Computed values

B19 NbPt (shear strain of +3.6% between the [010] and [001] directions) was studied in DFT (r2SCAN) (remark: without LO-TO splitting), where its highest zone-center phonon frequency equals 207 cm⁻¹.

When unstrained LiTaO3 (R3c) is measured, the smallest direct gap is 4.9 eV (298 K). Within DD-r2SCANH, ferroelectric lithium tantalate (R3c, no. 161) (+4.5% biaxial strain in (0001), no Poisson relaxation) is found to have a calculated smallest direct gap of 5.738 eV.

Within SevenNet-l3i5 (machine-learned potential), Sr₂AsCl (R3̄m, no. 166) (+2% biaxial strain parallel to (0001)) is found to have a volume of 32.6 Å³ per atom.

Within vdW-DF2, Rb₂HgSe (Fm3̄m, no. 225) is found to have a bulk modulus of 19 GPa.

Within r2SCAN+rVV10, Ga₄TeSeS₂ (Cm, no. 8) is found to have a calculated smallest direct gap of 1.299 eV.

TiNbMoSi₅ (P4/mmm, no. 123) was studied in SOGGA, where its density of states within about 0.2 eV of the Fermi level equals 0.744 states/eV per atom.

Measurements on Pt (Fm-3m) find a volume of 15.08 Å³/atom (diffraction). Within PET-OMAD-S (machine-learned potential), body-centered cubic platinum is found to have a volume of 15.2 Å³ per atom.

ScNiPdIn (F4̄3m, no. 216) was studied in DFT (r2SCAN), where its formation energy equals -0.65 eV per atom.

Within WC, Cu₅InSb (P4/mmm, no. 123) is found to have a volume of 15.5 Å³ per atom.

As measured, CaCuO2 (infinite-layer, P4/mmm) has a highest zone-centre phonon of 573 cm⁻¹ (film, 300 K, infrared reflectivity). infinite-layer CaCuO₂ (-1.5% axial strain in the [110] direction) was studied in PET-MAD-S 1.6 (machine-learned potential) (remark: without LO-TO splitting), where its highest zone-center phonon frequency equals 619 cm⁻¹.

NaBi₂ (Fd3̄m, no. 227) was studied in DFT (PBEsol), where its volume equals 33.5 Å³ per atom.

Within LAK, HfTaF6 (Fm-3m) (remark: doubtful: it includes the strain energy of another functional's geometry) is found to have a formation energy of -3.16 eV per atom.